Crystal & Space group & System & Method & Remark & Calculated energy band gap [eV] & measured \\
\hline
Cs2SiAs2 & Ibam & - & GW (G0W0 from r²SCAN) & - & 2.14 & - \\
rhombohedral V3Mo2 & R-3m, #166 & -1.5% [0001] uniaxial strain & HSE06 & - & 0.00 & - \\
rhombohedral Ag2MgSnCl6 & R3, #146 & - & HSE06 & - & 4.24 & - \\
AgIrS2 & R-3m & - & LDA & - & 0.68 & - \\
orthorhombic TaRuNiCu & Pmmm, #47 & -2.4% biaxial strain parallel to (001) & r2SCAN & - & 0.00 & - \\
hexagonal CsZnAs & P63/mmc, #194 & - & vdW-DF-cx & - & 0.46 & - \\
rhombohedral HfCuPd3Zn & R3m, #160 & same cell size and shape as HfMn3CuZn & HSE03+SOC & - & 0.00 & - \\
Y4AsP2Te & Cmmm & - & HSE06 & - & 0.00 & - \\
Cu2CdSiSe2Te2 & Fmm2 & - & MGGAC & - & 1.05 & - \\
trigonal CsAgPbF6 & P312, #149 & same cell size and shape as CsNaPbF6 & HSE06 & - & 2.87 & - \\
orthorhombic Mn2FeNi & Pmm2, #25 & at p = 6 GPa & LDA & - & 0.00 & - \\
In4AlP4Sb & Imm2 & +1.5% uniaxial strain along [010], other dimensions held & r²SCAN+rVV10 & - & 0.65 & - \\
Ti3Pt & Pm-3n & -2% biaxial strain in the (111) plane & HSE06 & - & 0.00 & unstrained Ti3Pt (Pm-3n): band gap 0 eV (a metal, no gap) \\
CdTe & Cmc21 & - & HSE06 & - & 1.54 & CdTe (F-43m): band gap 1.4 eV (298 K, direct) \\
monoclinic ZrSnPtS6 & Cm, #8 & same cell size and shape as ZrSnPtSe6 & HSE06+D3(BJ) & - & 1.83 & - \\
orthorhombic Ta2NbSi & Ama2, #40 & +1% biaxial strain parallel to (010) & HSE03+SOC & - & 0.00 & - \\
tetragonal ZrCuGa5 & P4/mmm, #123 & - & HSE06 & - & 0.00 & - \\
tetragonal TiVSi & P4/nmm, #129 & +1% [100] uniaxial strain & PBEsol & - & 0.00 & - \\
rhombohedral NiTe & R-3m, #166 & -1% [1-100] uniaxial strain & r2SCAN & - & 0.00 & - \\
orthorhombic Ti5VNiPd & Pmm2, #25 & +4.5% (100) biaxial strain, out-of-plane dimension fixed & r²SCAN+SOC & - & 0.00 & - \\
trigonal In2PAs & P3m1, #156 & - & HSE12 & - & 1.10 & - \\
monoclinic CuBi2ReO6 & C2/m, #12 & - & optB88-vdW & doubtful: the gap is so narrow that the bands may be crossed or inverted & 0.06 & - \\
monoclinic Rb2YScSe4 & P2/m, #10 & -1.2% [001] uniaxial strain & mTASK & - & 3.09 & - \\
orthorhombic Sn2V2CGe3 & Pmm2, #25 & - & HSE06 & doubtful: the cell isn't fully relaxed & 0.00 & - \\
RbHgScF6 & P312 & - & HSE06 & - & 5.40 & - \\
tetragonal Cs3Ag2Cl & P4/mmm, #123 & - & HSE06 & - & 0.34 & - \\
trigonal LaAuZnP2 & P3m1, #156 & - & HSE06 & - & 0.43 & - \\
orthorhombic Rb2PdCl3Br & Amm2, #38 & - & HSE06 & - & 3.06 & - \\
PdNi2AgSn2 & Cmmm & - & HSE06 & - & 0.00 & - \\
orthorhombic KAu2PSe4 & I222, #23 & at p = 3 GPa & r²SCAN+D3(BJ) & - & 0.75 & - \\
CN2OS2 & P212121 & at 2 GPa & HSE06+D3(BJ) & - & 3.20 & - \\
tetragonal Cs2Sr2PBi & P4mm, #99 & - & HSE06 & - & 1.53 & - \\